Calculated properties

We ran r²SCAN on monoclinic AgHgAsS3 in Cc (under biaxial strain of -3% in the (001) plane) and found that its lattice constant a is 6.497 Å, its lattice constant b is 11.00 Å, its lattice constant c is 8.021 Å, its density is 5.988 g/cm³, its mean distance to the nearest neighbour is 2.326 Å and its shortest distance from S to its first shell of neighbours is 2.248 Å. When AgHgAsS3 (Cc) is measured, a = 6.643, c = 7.732 Å (X-ray diffraction, on the paper's own axes). When unstrained AgHgAsS3 (laffittite, Cc) is measured, the density is 6.11 g/cm³.